At the HSE06@PBE level, a 2D sheet of diantimony triselenide (remark: doubtful: the step to a band edge, which was taken from another method's bands, may not hold here) shows a theoretical smallest direct gap of 1.347 eV.
At the r²SCAN level, Ba3GeSe4 (Pm-3m) shows a formation energy of -1.64 eV per atom.
According to r²SCAN, rhombohedral AlB4N5 (No. 160) has a hole mass (harmonic mean over directions) of 0.931 m_e.
According to PET-OMat-S (machine-learned potential), NbCrN (P4/nmm) (+2.4% biaxial strain in the (001) plane) has a volume of 11.7 Å³ per atom. Measurements on unstrained NbCrN (P4/nmm) find a volume of 11.36 Å³/atom (diffraction).
At the PBEsol level, trigonal In2AlAsSb2 (No. 156) (under biaxial strain of -0.8% in the (0001) plane) shows a lattice constant a of 4.378 Å, a lattice constant c of 10.93 Å, a density of 5.264 g/cm³, a mean distance to the nearest neighbour of 2.672 Å, a shortest distance from As to its first shell of neighbours of 2.608 Å and a longest distance from As to its first shell of neighbours of 2.645 Å.
At the GW (G0W0 from PBE) level, monoclinic TaNbO5 (No. 6) (at a pressure of 8 GPa) shows a theoretical smallest direct gap of 4.634 eV.
At the PBE level, trigonal Ba2NF (No. 164) (under biaxial strain of +1.5% in the (0001) plane) shows a lowest optical phonon at the zone centre (negative if imaginary) of 70.75 cm⁻¹, a mean electronic relative permittivity of 5.722 and a long-wavelength refractive index (mean over directions) of 2.392.
At the rVV10 level, monoclinic cobaltous chloride (No. 12) shows a net magnetic moment of 0.00 μB per atom.
At the PBEsol level, SrGeP2 (P3m1) shows a volume of 27.8 Å³ per atom.
At the LDA level, trigonal LaNdO3 (No. 156) (under biaxial strain of -1.6% in the (0001) plane) shows a strain normal to the (0001) plane of 2.001 %.
According to PBE, rhombohedral lithium hexafluoroarsenate(V) (No. 148) (under biaxial strain of +2% in the (10-10) plane) (remark: doubtful) has a hole mass (harmonic mean over directions) of 9.181 m_e.
At the PBE level, ScAuSi (P-6m2) shows a lattice constant a of 4.255 Å, a lattice constant c of 6.855 Å, a density of 8.343 g/cm³ and a mean distance to the nearest neighbour of 2.627 Å. When it is measured, a = 4.212, c = 6.803 Å (diffraction).
At the LDA level, CaCdZn6S8 (P-42m) shows a volume of 20.6 Å³ per atom.
At the LDA level, TiCu (P-6m2) (at 7.5 GPa) shows a theoretical band gap of 0.00 eV.
At the PBEsol level, monoclinic Mg10TlIn (No. 5) (under biaxial strain of -2.4% in the (001) plane) shows a volume of 22.0 Å³ per atom.
At the LDA level, monoclinic MnMoGe2 (No. 4) shows a theoretical band gap of 0.00 eV.
According to MACE-MPA-0 (machine-learned potential), orthorhombic WTiO4 (No. 65) (uniaxially strained by +1% along [001]) (remark: doubtful: it relaxed to a cell whose proportions differ from the given one's by over 8%) has an energy relative to the unstrained cell of 0.766 meV/atom and a uniaxial stress, positive in tension of 2.107 GPa.
At the PBE+D3(BJ) level, rock-salt aluminium antimonide (No. 225) shows a density of states within about 0.2 eV of the Fermi level of 0.557 states/eV per atom, a mean Fermi velocity of 8.888 10⁵ m/s and an energy relative to the zinc blende structure of 134.3 meV/atom.
According to r²SCAN, cubic V2MoRu (No. 225) (at a pressure of 6 GPa) has a lattice constant a of 6.001 Å, a density of 9.187 g/cm³, a mean distance to the nearest neighbour of 2.599 Å, a shortest distance from Ru to its first shell of neighbours of 2.599 Å, a longest distance from Ru to its first shell of neighbours of 2.599 Å and a change in volume of -2.200 %.
At the HSE06@PBE level, monoclinic ordered Si0.5Ge0.5 (No. 9) shows a theoretical band gap of 1.04 eV. In experiments on Si0.5Ge0.5 (alloy, amorphous), the optical gap is 1.43 eV (film, hydrogenated a-Si,Ge:H, about 50 at.% Ge, magnetron sputtered, Tauc plot).
At the PBE+D3(BJ) level, Sb4OSe4Te (Cm) (-0.5% biaxial strain in the (100) plane) shows an energy relative to the unstrained cell of 0.348 meV/atom and a mean in-plane stress, positive in tension of -0.409 GPa.
According to HSE06, tetragonal CsMnAs (No. 129) has a theoretical band gap of 0.00 eV.
According to r²SCAN, rhombohedral YAlN2 (No. 166) has a theoretical smallest direct gap of 2.570 eV.
At the PBEsol level, tetragonal NaCuSe (No. 129) (uniaxially strained by +1% along [110]) shows a lattice constant a of 4.038 Å, a lattice constant c of 6.799 Å, a density of 4.960 g/cm³, a mean distance to the nearest neighbour of 2.657 Å, a shortest distance from Cu to its first shell of neighbours of 2.513 Å and a longest distance from Cu to its first shell of neighbours of 2.513 Å. In experiments on unstrained NaCuSe (P4/nmm), a = 4.1, c = 6.82 Å (diffraction).